B4InP5 (No. 44) was studied in HSE06 hybrid DFT, where its volume equals 14 Å³ per atom.
Within DFT (PBEsol), BaOTeZn (No. 186) is found to have a volume of 25 Å³ per atom.
Within DFT-LDA, Ba2Sr2Ca4Si3Ge (I4mm) is found to have a volume of 30 Å³ per atom.
Ge3Si5 (R3m) was studied in DFT (PBEsol), where its volume equals 21 Å³ per atom.
Within HSE06 hybrid DFT, Y5Zn (P4/mmm) is found to have a volume of 30 Å³ per atom.
Hf3N3Ta (No. 160) was studied in r2SCAN meta-GGA, where its volume equals 13 Å³ per atom.
Y2VAsO8 (I-4m2) was studied in r2SCAN meta-GGA, where its volume equals 13 Å³ per atom.
Within MS0, CdHgS4Zn2 (No. 8) (at p = 6 GPa) is found to have a volume of 21 Å³ per atom.
BeCa2N2 (No. 139) was studied in r2SCAN meta-GGA, where its volume equals 14 Å³ per atom.
PtNi2Ga (P4/mmm) was studied in DFT (PBEsol), where its volume equals 12 Å³ per atom.
RuTaVW (No. 216) was studied in OFR2, where its volume equals 15 Å³ per atom.
SnGe5Si2 (R3m) was studied in GFN1-xTB (tight binding), where its volume equals 25 Å³ per atom.
Within r²SCAN+rVV10, CuLiPd6Pt4 (No. 139) is found to have a volume of 14 Å³ per atom.
Within DFT (PBEsol), Pb4Zn2SnTe7 (R3m) is found to have a volume of 30 Å³ per atom.
scandium oxide bromide (ScOBr) (No. 129) was studied in r2SCAN meta-GGA, where its volume equals 19 Å³ per atom. As measured, ScOBr (Pmmn) has a volume of 20.36 Å³/atom (293 K, diffraction).
Within HSE06 hybrid DFT, AsBi3La6Sb2 (No. 5) is found to have a volume of 35 Å³ per atom.
CGe3Si2Sn2 (No. 38) (at p = 2 GPa) was studied in r2SCAN meta-GGA, where its volume equals 21 Å³ per atom.
CoTa2 (No. 140) (ε_biax = -1% in the (110) plane) was studied in r2SCAN meta-GGA, where its volume equals 15 Å³ per atom. Experiment gives unstrained CoTa2 (I4/mcm) a volume of 15.49 Å³/atom (diffraction).
Within HSE12s, Ag7Sn (No. 225) is found to have a volume of 18 Å³ per atom.
Ac4N2S3 (No. 12) was studied in r2SCAN meta-GGA, where its volume equals 28 Å³ per atom.
Ca2S4Sn (No. 55) was studied in HSE06 hybrid DFT, where its volume equals 23 Å³ per atom.
Within PET-OMat-S (machine-learned potential), AgCuGa2 (No. 119) is found to have a volume of 16 Å³ per atom.
CdF2H2O2Sr (No. 6) was studied in r2SCAN meta-GGA, where its volume equals 13 Å³ per atom.
Within HSE06 hybrid DFT, LaSb2Se2Y3 (No. 6) is found to have a volume of 28 Å³ per atom.